## Cr3GaC (Cmcm, no. 63)
MACE-MPA-0 (machine-learned potential) results
volume: 11.2 A^3/atom

## α-NiS (P63/mmc)
PET-MAD-S 1.6 (machine-learned potential) results
volume: 13.2 A^3/atom
measured: volume = 13.60 Å³/atom (diffraction)

## Ba2CaLaTe4 (P2/m, no. 10)
PET-OMAD-S (machine-learned potential) results
volume: 36.4 A^3/atom

## HfTiMoCu (P4mm, no. 99)
r²SCAN+SOC results
volume: 16.3 A^3/atom